DFT results

Ag2Te (Cmcm) by TASK → hole eff. mass (directional harmonic avg.) 0.346 m0 [measured: Ag2Te (β, Fm-3m): hole mass 1.5 m_e]
NiAgCu2In2 (P3m1) by PET-OMat-S (machine-learned potential) → bulk modulus 101 GPa
Ir3CuZn4 (Pmmm) by r2SCAN → calculated density 13.98 g/cm³, mean nearest-neighbour distance 2.585 Å
Ga2AlB2N5 (R3m), at 6 GPa by r2SCAN → hole eff. mass (directional harmonic avg.) 0.711 m0
MgPd5Zn2 (I4/mmm) by r2SCAN → density of states N(E) averaged over approximately E_F ± 0.2 eV 0.192 states/eV per atom, G_H 53.34 GPa, aggregate Young's modulus Y (VRH) 143.0 GPa, C11 220.6 GPa, C12 90.93 GPa, C13 136.7 GPa
CaTi2O4 (Cmcm) by PBEsol → V/N 10.5 Å3/atom [measured: volume 10.87 Å³/atom (diffraction)]
Sn3Ga (Pm-3m) by MACE-MPA-0 (machine-learned potential) → bulk modulus 55 GPa
ordered PuAs0.75P0.25 (Pm-3m), +1.5% biaxial strain in the (001) plane by HISS → theoretical E_gap 0.00 eV
C5FeS5 (C2/c) by rev-vdW-DF2 → theoretical E_g (direct) 2.046 eV
Y4CoPtPd (P2/m) by PBEsol → softest optical mode frequency at q = 0 (negative if unstable) 55.81 cm⁻¹
K2MnSe2 (Ibam) by PET-OMat-S (machine-learned potential) (remark: not the ground state) → V/N 31.2 Å3/atom [measured: volume 30.44 Å³/atom (diffraction)]
SrTa2O6 (P-31m), -1.2% biaxial strain in the (10-10) plane by PBEsol → E_strain 2.333 meV/atom, average in-plane stress (tensile positive) -1.960 GPa
UWN4 (P4/mmm), +1% biaxial strain in the (001) plane by HSE06 → density of states N(E) averaged over approximately E_F ± 0.2 eV 0.133 states/eV per atom, E_strain 5.005 meV/atom, average in-plane stress (tensile positive) 7.417 GPa
ZrOs2Sn (Fm-3m) by optB86b-vdW (remark: doubtful) → effective mass of electrons 0.55 m0
Cd2Hg4S3Se3 (P3m1) by r2SCAN → theoretical E_gap 0.00 eV
Nb6MnMg (Pm-3) by LAK → theoretical E_gap 0.00 eV
Ca2MoO5 (I4mm) by GW (G0W0@HSE06) → theoretical E_g (direct) 5.451 eV
ordered Bi2S0.5Se0.5Te2 (Cm) by DD-RSH-CAM → theoretical E_gap 0.96 eV
Ni2SnSb (Amm2) by mBEEF (remark: doubtful) → density of states N(E) averaged over approximately E_F ± 0.4 eV 0.454 states/eV per atom
C12H12Br2Cl2CuN2 (P-1) by HSE06+D3(BJ) (remark: doubtful: the cells may be in different spin or electronic states, so their differences needn't come from the stated change) → theoretical E_gap 2.90 eV
PrVOSe2 (C2/m), -1.5% biaxial strain in the (001) plane, other dimensions held by PBEsol → density of states N(E) averaged over approximately E_F ± 0.2 eV 1.754 states/eV per atom, spin polarisation in the vicinity of the Fermi level 97.23 %, largest atomic spin magnetic moment 1.881 μB, E_strain 6.503 meV/atom, average in-plane stress (tensile positive) -3.834 GPa
TaCo2 (Fd-3m), +0.75% biaxial strain in the (001) plane by HSE06 → density of states N(E) averaged over approximately E_F ± 0.2 eV 0.909 states/eV per atom, spin polarisation in the vicinity of the Fermi level 6.61 %, largest atomic spin magnetic moment 1.615 μB
AgAlClBr3 (P1) by PET-MAD-S 1.6 (machine-learned potential) → G_H 3.53 GPa, aggregate Young's modulus Y (VRH) 9.22 GPa, Poisson's ratio ν_H in the Hill approximation 0.307, longitudinal acoustic velocity (polycrystalline average) 1.901 km/s, transverse wave speed c_T in a polycrystalline solid 1.003 km/s, Θ_D (elastic) 104.7 K
GeSi5 (P-3m1), +1% uniaxial strain along [0001] by CHGNet 0.3.0 (machine-learned potential) → E_strain 0.596 meV/atom, σ (uniaxial, tension positive) 0.857 GPa